Simulation summary

CSi3 [Fmm2] by PBE → density of states N(E) averaged over approximately EF ± 0.2 eV 0.259 states/eV per atom, average Fermi velocity 6.366 10⁵ m/s
PtCu2 [I4/mmm] by PBEsol → density of states N(E) averaged over approximately EF ± 0.2 eV 0.371 states/eV per atom, average Fermi velocity 7.835 10⁵ m/s, ħω_p (directional average) 7.082 eV, basal-plane Drude plasma energy ħω_p 7.329 eV, Drude plasma frequency for light polarized along c 6.562 eV, direction-averaged ρλ 8.072 10⁻¹⁶ Ω m²
SrMgSi [P-6m2] by r2SCAN → density of states N(E) averaged over approximately EF ± 0.2 eV 0.276 states/eV per atom, average Fermi velocity 2.803 10⁵ m/s, VRH shear modulus G 25.66 GPa, modulus of elasticity (Hill average) 63.40 GPa, C11 96.33 GPa, C12 34.03 GPa
aluminium [Fm-3m] by PBEsol → density of states N(E) averaged over approximately EF ± 0.2 eV 0.391 states/eV per atom, average Fermi velocity 14.95 10⁵ m/s, VRH shear modulus G 34.63 GPa, modulus of elasticity (Hill average) 91.21 GPa, C11 122.0 GPa, C12 63.50 GPa [measured: shear modulus = 24.5 GPa (annealed), Young's modulus = 70 GPa (thin rod), C11 = 108 GPa (fcc), C12 = 61 GPa (fcc, single crystal, 298 K)]
alpha-Sn [Fd-3m], -2% uniaxial strain along [111] by revPBE+SOC → density of states N(E) averaged over approximately EF ± 0.2 eV 0.063 states/eV per atom
fluorite-type AuGa2, -1.5% (001) biaxial strain by vdW-DF-C09 → density of states N(E) averaged over approximately EF ± 0.2 eV 0.317 states/eV per atom, average Fermi velocity 11.39 10⁵ m/s, mean biaxial stress (tension positive) -0.798 GPa
IrSe2 [P42/mnm] by PBE → density of states N(E) averaged over approximately EF ± 0.2 eV 1.143 states/eV per atom
Mo2ZrCN2 [P3m1], same cell size and shape as Hf2ZrCN2 by PBEsol → density of states N(E) averaged over approximately EF ± 0.2 eV 0.635 states/eV per atom, ħω_p (directional average) 4.510 eV, basal-plane Drude plasma energy ħω_p 5.085 eV, Drude plasma frequency for light polarized along c 3.050 eV, direction-averaged ρλ 9.787 10⁻¹⁶ Ω m², basal-plane ρλ 7.828 10⁻¹⁶ Ω m²
NbTiN2 [P-6m2] by PBE → density of states N(E) averaged over approximately EF ± 0.2 eV 0.459 states/eV per atom, average Fermi velocity 3.711 10⁵ m/s
merenskyite (palladium ditelluride) by WC → density of states N(E) averaged over approximately EF ± 0.2 eV 0.478 states/eV per atom, average Fermi velocity 7.106 10⁵ m/s, ħω_p (directional average) 5.804 eV, basal-plane Drude plasma energy ħω_p 5.960 eV, Drude plasma frequency for light polarized along c 5.478 eV, direction-averaged ρλ 12.39 10⁻¹⁶ Ω m² [measured: plasma energy = 4.5 eV (in the basal plane, 10 K, infrared reflectivity), plasma energy = 4.5 eV (roughly, in the basal plane, at a low temperature, from the optical conductivity's spectral weight, on a single crystal)]
TiRhAl2 [P-6m2], same cell size and shape as TiAgAl2 by WC → density of states N(E) averaged over approximately EF ± 0.2 eV 0.870 states/eV per atom, average Fermi velocity 3.010 10⁵ m/s
AuPd2AgSn2 [P-3m1] by r2SCAN → density of states N(E) averaged over approximately EF ± 0.2 eV 0.259 states/eV per atom, ħω_p (directional average) 6.180 eV, basal-plane Drude plasma energy ħω_p 6.810 eV, Drude plasma frequency for light polarized along c 4.670 eV, direction-averaged ρλ 14.59 10⁻¹⁶ Ω m², basal-plane ρλ 12.41 10⁻¹⁶ Ω m²
WMoAgAl5 [P4/mmm], same cell size and shape as WMoCuAl5 by PBE → density of states N(E) averaged over approximately EF ± 0.2 eV 0.155 states/eV per atom
rutile-type ruthenia, +3% biaxial (001) strain at constant perpendicular cell length by r2SCAN → density of states N(E) averaged over approximately EF ± 0.2 eV 0.553 states/eV per atom, elastic strain energy 32.07 meV atom⁻¹, mean biaxial stress (tension positive) 15.35 GPa
Nb2CIn MAX phase by r2SCAN → density of states N(E) averaged over approximately EF ± 0.2 eV 0.427 states/eV per atom
MgCNi3 [Pm-3m], -3.6% biaxial strain in the (001) plane, other dimensions held by PW91 → density of states N(E) averaged over approximately EF ± 0.2 eV 0.830 states/eV per atom, elastic strain energy 42.49 meV atom⁻¹, mean biaxial stress (tension positive) -18.55 GPa
vacancy-ordered double perovskite Cs2WCl6 [Fm-3m] by r2SCAN → density of states N(E) averaged over approximately EF ± 0.2 eV 1.477 states/eV per atom
Mo [Im-3m] by PBEsol → density of states N(E) averaged over approximately EF ± 0.2 eV 0.620 states/eV per atom, average Fermi velocity 7.998 10⁵ m/s, VRH shear modulus G 125.4 GPa, modulus of elasticity (Hill average) 327.7 GPa, C11 496.6 GPa, C12 174.8 GPa [measured: shear modulus = 125.6 GPa (bcc, polycrystal, 293 K), Young's modulus = 324 GPa (bcc), C11 = 460 GPa (bcc), C12 = 163 GPa (body-centered cubic, quoted earlier experiment)]
TaWTiRu [F-43m], on the lattice of TaWMoRu by AM05 → density of states N(E) averaged over approximately EF ± 0.2 eV 0.547 states/eV per atom, average Fermi velocity 4.699 10⁵ m/s
B2 ScRu by PBEsol → density of states N(E) averaged over approximately EF ± 0.2 eV 0.909 states/eV per atom, average Fermi velocity 5.298 10⁵ m/s, VRH shear modulus G 56.98 GPa, modulus of elasticity (Hill average) 152.5 GPa, C11 255.8 GPa, C12 107.3 GPa [measured: Young's modulus = 155 GPa (B2)]
TaWN [P4/nmm] by LDA → density of states N(E) averaged over approximately EF ± 0.2 eV 0.242 states/eV per atom
niccolite (nickel monoarsenide), +2% biaxial (11-20) strain at constant perpendicular cell length by LDA → density of states N(E) averaged over approximately EF ± 0.2 eV 0.584 states/eV per atom, average Fermi velocity 5.549 10⁵ m/s, elastic strain energy 12.30 meV atom⁻¹, mean biaxial stress (tension positive) 6.830 GPa
Zn2AuGe [F-43m] by rSCAN → density of states N(E) averaged over approximately EF ± 0.2 eV 0.449 states/eV per atom, average Fermi velocity 10.00 10⁵ m/s
α-scandium by PBEsol → density of states N(E) averaged over approximately EF ± 0.2 eV 1.932 states/eV per atom, average Fermi velocity 2.368 10⁵ m/s, VRH shear modulus G 34.40 GPa, modulus of elasticity (Hill average) 85.98 GPa, C11 106.8 GPa, C12 39.11 GPa [measured: shear modulus = 29.4 GPa (α, hcp, 300 K), Young's modulus = 74 GPa, C11 = 99.3 GPa (295 K, measured values compiled by Hearmon), C12 = 45.7 GPa (α, hexagonal close-packed, single crystal, 293 K, adiabatic)]
LaCu2 [P6/mmm], +2.4% uniaxial strain along [0001], other dimensions held by LDA → density of states N(E) averaged over approximately EF ± 0.2 eV 0.591 states/eV per atom, average Fermi velocity 5.554 10⁵ m/s, elastic strain energy 3.142 meV atom⁻¹, uniaxial tensile stress (negative in compression) 2.026 GPa
δ-titanium(II) hydride [Fm-3m], +1% (001) biaxial strain by r2SCAN → density of states N(E) averaged over approximately EF ± 0.2 eV 0.466 states/eV per atom, average Fermi velocity 2.184 10⁵ m/s, ħω_p (directional average) 3.073 eV, basal-plane Drude plasma energy ħω_p 3.083 eV, Drude plasma frequency for light polarized along c 3.053 eV, direction-averaged ρλ 13.43 10⁻¹⁶ Ω m²
HfWSi [P3m1] by LDA → density of states N(E) averaged over approximately EF ± 0.2 eV 0.477 states/eV per atom, average Fermi velocity 3.635 10⁵ m/s, ħω_p (directional average) 3.600 eV, basal-plane Drude plasma energy ħω_p 3.853 eV, Drude plasma frequency for light polarized along c 3.032 eV, direction-averaged ρλ 18.04 10⁻¹⁶ Ω m²
TiTaCu2 [Fm-3m], on the lattice of TiTaMo2 by WC → density of states N(E) averaged over approximately EF ± 0.2 eV 1.257 states/eV per atom, average Fermi velocity 1.895 10⁵ m/s
ZrCu [P4/nmm] by rVV10 → density of states N(E) averaged over approximately EF ± 0.2 eV 0.614 states/eV per atom, average Fermi velocity 4.734 10⁵ m/s
ordered Nb0.5Ta0.5N [P-3m1], same cell size and shape as HfTaN2 by r2SCAN → density of states N(E) averaged over approximately EF ± 0.2 eV 0.329 states/eV per atom, average Fermi velocity 3.857 10⁵ m/s, ħω_p (directional average) 4.229 eV, basal-plane Drude plasma energy ħω_p 4.579 eV, Drude plasma frequency for light polarized along c 3.425 eV, direction-averaged ρλ 16.57 10⁻¹⁶ Ω m²
zirconium monotelluride [P-6m2], +2.4% axial strain in the [0001] direction by PBE (remark: doubtful) → density of states N(E) averaged over approximately EF ± 0.2 eV 0.143 states/eV per atom
CsCl-type RuSi [Pm-3m], +0.75% uniaxial strain along [110] by PBE (remark: doubtful) → density of states N(E) averaged over approximately EF ± 0.2 eV 0.138 states/eV per atom